Experiment gives Zr3Sn (Pm-3n) a volume of 22.31 Å³/atom (diffraction). r²SCAN gives Zr3Sn (Fm-3m) a volume of 22.1 Å³ per atom.
In experiments on NbBr5 (phase not stated), the density is 4.36 g/cm³. r²SCAN+D3(BJ) predicts that NbBr$_{5}$ (I4/m, no. 87) has a density of 4.404 g/cm³, a mean distance to the nearest neighbour of 2.502 Å, a lattice constant a of 8.393 Å, a lattice constant c of 5.272 Å and a mean distance from the Br site to its first shell of neighbours of 2.529 Å.
PBEsol predicts that RuPtGeSi (P4mm) (remark: doubtful: it includes the strain energy of another functional's geometry) has an energy of formation of -0.34 eV per atom.
PET-OMat-S (machine-learned potential) gives AlCuRu (I4mm, no. 107) (remark: without LO-TO splitting) a top optical phonon of 295 cm⁻¹.
PBEsol gives Al$_{2}$CoRu (Fm-3m, no. 225) a density of states within about 0.2 eV of the Fermi level of 0.519 states/eV per atom and a mean Fermi velocity of 4.651 10⁵ m/s.
PBE predicts that Cs2SnGeI6 (P4/m) (-2% uniaxial strain along [001]) (remark: doubtful) has an energy relative to the unstrained cell of 1.869 meV/atom.
HSE06@PBE predicts that AlGa$_{3}$P$_{2}$As$_{2}$ (Amm2, no. 38) (+1.2% uniaxial strain along [010]) has a calculated smallest direct gap of 1.725 eV.
r²SCAN predicts that Zn$_{2}$Mg$_{3}$S$_{3}$Se$_{2}$ (Cm, no. 8) has an energy of formation of -1.30 eV per atom.